DFT results

MgAuIn [P42/mmc] by r2SCAN => mean atomic volume 22 Å^3/atom
NiCo2FeSe4 [I-42m, #121] by r2SCAN => enthalpy of formation -0.3 eV/atom
Cs3Sc3Mo2S10 [C2/m, #12] by r2SCAN+rVV10 => mean atomic volume 25 Å^3/atom
Zr2SiO6 [C2/c, #15] by PBE => magnetic moment per atom 0.0 Bohr magnetons per atom
Tl3MnFeSe4 [C2, #5] by r2SCAN => max. atomic moment 3.84 Bohr magnetons, μ0M 0.00 T, energy advantage of parallel spin alignment over the best alternative arrangement -514.5 meV per magnetic atom
AcFe2Ge2 [I4/mmm, #139] by r2SCAN => max. atomic moment 2.74 Bohr magnetons, μ0M 0.00 T, absolute value of the spin polarization at EF 0.0 %, energy advantage of parallel spin alignment over the best alternative arrangement -41 meV per magnetic atom
Li6SbAs [P-6m2, #187] by HSE06 => calculated direct band gap 2.22 eV, volumetric mass density 2.80 g/cm^3, formation energy with respect to competing phases 16 meV per atom
Lu2Zn17 [R-3m, #166] by r2SCAN => mean atomic volume 15 Å^3/atom; vs observed: volume = 15.85 Å³/atom (diffraction)
La2Pt4Ge3P [P4mm, #99] by r2SCAN => volumetric mass density 11.40 g/cm^3, formation energy with respect to competing phases 33 meV per atom, cohesive energy per atom 5.62 eV/atom, density of states at the Fermi energy 0.50 per eV per atom
Te3O8 [C2, #5] by r2SCAN => volumetric mass density 5.80 g/cm^3, formation energy with respect to competing phases 16 meV per atom, cohesive energy per atom 3.65 eV/atom
Tl2HgF6 [P4/nmm] by r2SCAN => volumetric mass density 6.82 g/cm^3, cohesive energy per atom 2.92 eV/atom
TlNiPO4 [Pna21, #33] by r2SCAN+U => maximum altermagnetic spin splitting 0.10 eV, average altermagnetic spin splitting 0.014 eV, energy gain of the most stable altermagnetic configuration over the lowest non-altermagnetic one 0.6 meV per magnetic atom